Formula  Space group  Case  experiment  Theory  Remark  Theoretical smallest direct gap [eV]
(001)-oriented ReO3-type CaZrF6 surface  -  4.3 Å film  -  hybrid DFT (HSE06)  -  8.142
(11-20)-oriented PdZnF6 surface  R-3  7.5 Å film  -  HISS  -  3.376
ZnWO4  -  (001) surface slab, about 8 Å thick ({101} on the underlying tetragonal axes)  -  DFT (r2SCAN)  -  2.563
(100)-oriented SbAlTe3 surface  P-1  8.1 Å film  -  N12-SX  -  1.828
SrTiO3  P21/m  (010) surface, 7.7 Å film  bulk SrTiO3 (Pm-3m): smallest direct gap 3.85 eV (spectroscopic ellipsometry at room temperature)  WC  -  3.828
(11-20)-oriented ordered Hg0.75Zn0.25Se0.5Te0.5 surface  R3m  4.4 Å film  -  hybrid DFT (HSE06)  -  2.187
(010)-oriented Cu2ZnSiS3Te surface  Cm  7.5 Å film  -  DFT-LDA  -  1.886
Bi3Sb3S2Te7  P1  -  -  HSE06+D3  -  1.166
MgCdZn2Te4  P3m1  (11-20) surface, 6.6 Å film  -  HISS  -  3.296
ordered BeHg0.5Zn1.5S3  C2  -  -  hybrid DFT (HSE06)  -  3.138
VN  I41md  (110) surface, 4.7 Å film  -  hybrid DFT (HSE06)  -  0.811
SnPO3F  P21/c  nanosheet, 1 layer  -  rVV10  -  3.662
BeGeN2  -  (110) film, about 7 Å thick (on the ordered crystal's own axes), with Cd for the outermost Be  -  HISS+SOC  -  2.500
(110)-oriented chalcopyrite In0.5Ga0.5As surface  -  12.5 Å film  In0.5Ga0.5As (alloy, F-43m): band gap 0.72 eV (polycrystal, 300 K, direct, n = 5e16 to 2.5e18 cm-3, photoconductivity)  PBEsol+D3(BJ)  -  0.728
WMo4S4Se6  Cm  -  -  DFT (r2SCAN)  -  1.509
(010)-oriented FrAsH surface  C2/m  5.7 Å film  -  hybrid DFT (HSE06)  -  1.083
tetragonal TlS  I4/mcm  -  TlS (α-NaFeO2 type, R-3m): optical gap 1.0 eV (normal conditions, approximate, optical absorption)  HSE06@PBE  -  1.500
(11-20)-oriented ordered CaAuAs0.5Sb0.5 surface  P3m1  4.5 Å film  -  DFT (r2SCAN)  -  0.797
ScBiSe3  P21/m  (010) surface, 7.9 Å film  -  HSEsol  -  2.083
SnTeS4  C2/m  nanosheet, 5 layers  -  r2SCAN+D3(BJ)  doubtful: the cell may not be fully relaxed  1.007
(100)-oriented ordered Ge0.8Si0.2 surface  C2/m  5.7 Å film, hydrogen-capped  Ge0.8Si0.2 (hexagonal (lonsdaleite, 2H) random alloy, P63/mmc): band gap 0.57 eV (nanostructure, 4 K, photoluminescence)  HSE06@PBE  -  2.551
SrZnOTe  Cmc21  -  -  r2SCAN+rVV10  -  2.283
CaHgI2  R-3m  (11-20) surface, 11.0 Å film  -  DFT (PBEsol)  -  2.844
(001)-oriented K2CdSnS4 surface  I-42m  16.8 Å film  -  optB88-vdW  -  0.238